crystal & symmetry & case & theory & result & observed \\
\hline
monoclinic Lu$_2$Mo$_2$C$_3$ & C2/m & - & r2SCAN & lattice constant a 11.22 Å; lattice constant b 3.335 Å; lattice constant c 5.586 Å; density 9.717 g/cm³; mean distance to the nearest neighbour 2.141 Å; β of the conventional cell 109.2 ° & - \\
rhombohedral NaScS$_2$ & R$\bar{3}$m & - & PBEsol & lattice constant a 3.723 Å; lattice constant c 19.65 Å; density 2.790 g/cm³; mean distance to the nearest neighbour 2.642 Å; shortest distance from Na to its first shell of neighbours 2.839 Å; longest distance from Na to its first shell of neighbours 2.839 Å & a = 3.751 Å (powder diffraction) \\
tetragonal Ti$_8$Co & I4/mmm & at p = 12 GPa & r2SCAN & lattice constant a 9.511 Å; lattice constant c 2.942 Å; density 5.515 g/cm³; mean distance to the nearest neighbour 2.618 Å; mean distance from the Co site to its 14 nearest neighbours 2.797 Å & - \\
orthorhombic Zr$_3$AlO & Cmcm & (001) biaxial strain, ε = +1% & r2SCAN & lattice constant a 3.424 Å; lattice constant b 11.54 Å; lattice constant c 8.834 Å; density 6.024 g/cm³; mean distance to the nearest neighbour 2.411 Å; shortest distance from Al to its first shell of neighbours 2.836 Å & - \\
tetragonal AuBF$_5$ & P4/n & - & r²SCAN+D3(BJ) & lattice constant a 6.639 Å; lattice constant c 4.064 Å; density 5.612 g/cm³; mean distance to the nearest neighbour 1.583 Å & - \\
chalcopyrite ZnSiP2 & I-42d & -0.8% biaxial strain in the (001) plane & HSE06 & lattice constant a 5.360 Å; lattice constant c 10.54 Å; density 3.409 g/cm³; mean distance to the nearest neighbour 2.280 Å; shortest distance from P to its first shell of neighbours 2.250 Å; longest distance from P to its first shell of neighbours 2.369 Å & unstrained ZnSiP2 (I-42d): a = 5.4, c = 10.44 Å, density 3.39 g/cm³ (X-ray) \\
triclinic C$_{18}$H$_{10}$Cl$_2$ & P$\bar{1}$ & at p = 3 GPa & HSE06+D3 & lattice constant a 3.555 Å; lattice constant b 8.239 Å; lattice constant c 18.95 Å; density 1.798 g/cm³; mean distance to the nearest neighbour 1.204 Å; shortest distance from Cl to its first shell of neighbours 1.707 Å & C18H10Cl2 (P-1): a = 3.861, b = 8.664, c = 19.686 Å (single crystal, 293 K, single-crystal X-ray diffraction, on the paper's own axes) \\
tetragonal V$_2$MoAl & P4$_2$/mmc & - & r2SCAN & lattice constant a 4.809 Å; lattice constant c 4.920 Å; density 6.563 g/cm³; mean distance to the nearest neighbour 2.483 Å & - \\
monoclinic C$_6$H$_6$Se$_4$ & P2$_1$ & at p = 1 GPa & HSE06+D3 & lattice constant a 6.356 Å; lattice constant b 9.355 Å; lattice constant c 7.367 Å; density 3.045 g/cm³; mean distance to the nearest neighbour 1.334 Å; shortest distance from H to its first shell of neighbours 1.084 Å & - \\
rhombohedral In$_3$Al$_4$AsBi$_6$ & R3m & +0.8% uniaxial strain parallel to [0001] & r2SCAN & lattice constant a 4.544 Å; lattice constant c 78.82 Å; density 6.296 g/cm³; mean distance to the nearest neighbour 2.764 Å; shortest distance from Al to its first shell of neighbours 2.759 Å; longest distance from Al to its first shell of neighbours 2.776 Å & - \\
monoclinic TaW$_2$Mo$_8$ & C2/m & - & r2SCAN & lattice constant a 13.04 Å; lattice constant b 4.478 Å; lattice constant c 6.900 Å; density 12.52 g/cm³; mean distance to the nearest neighbour 2.721 Å; β of the conventional cell 120.0 ° & - \\
trigonal PbCdS$_2$ & P3m1 & - & r2SCAN & lattice constant a 4.197 Å; lattice constant c 7.854 Å; density 5.319 g/cm³; mean distance to the nearest neighbour 2.617 Å; shortest distance from S to its first shell of neighbours 2.540 Å; longest distance from S to its first shell of neighbours 2.768 Å & - \\